Simulation summary

When Pb3Bi(PO4)3 (space group Cc) is calculated with PBEsol, the volume is 15 Å^3/atom. When B2 AlCo (space group Pm-3m) is calculated with revPBE+D3, the volume is 11 Å^3/atom. When L12 Rh3Th is calculated with r2SCAN0, the volume is 17 Å^3/atom. In the lab, it shows a volume of 17.73 Å³/atom (diffraction). We ran PBE+D3 on wolframite-type MoMnO4 (remark: D3 may have made this false) and found that its volume is 11 Å^3/atom. When MoMnO4 (C2/m) is measured, the volume is 14.23 Å³/atom (diffraction). When TaCaO2N (space group Pmc2_1) is calculated with SCAN, the volume is 12 Å^3/atom. We ran PBEsol on GaTi2N MAX phase and found that its volume is 13 Å^3/atom. We ran AM05 on B2 ScRu (space group Pm-3m) and found that its volume is 16 Å^3/atom. When ScRu (Pm-3m) is measured, the volume is 16.43 Å³/atom (diffraction). We ran PBE on SnCu2Tl2S4 (space group Ibam) and found that its volume is 24 Å^3/atom. As measured, it has a volume of 22.58 Å³/atom (175 K, diffraction).